| crystal | symmetry | functional | bulk modulus [GPa] | experiment |
|---|---|---|---|---|
| InGa3Se3S | P3m1 | PET-MAD-S 1.6+D3(BJ) (machine-learned potential) | 33 | - |
| TaNbN2 | Imm2 | PET-OMat-S (machine-learned potential) | 331 | - |
| TiMoN2 | P-3m1 | PET-OMAD-S (machine-learned potential) | 305 | - |
| Ag2Te | Cmce | r²SCAN | 60 | Ag2Te (monoclinic beta-Ag2Te, P21/c): bulk modulus = 66.48 GPa (powder, 300 K, high-pressure XRD) |
| CaSnPbCl6 | P312 | GGA-PBEsol | 31 | - |
| CaSrZr2O6 | Pmm2 | MACE-MPA-0 (machine-learned potential) | 120 | - |
| Li4ZnGeO4 | C2/m | MACE-MPA-0 (machine-learned potential) | 69 | - |
| In2Al2As3Sb | Pm | r²SCAN | 61 | - |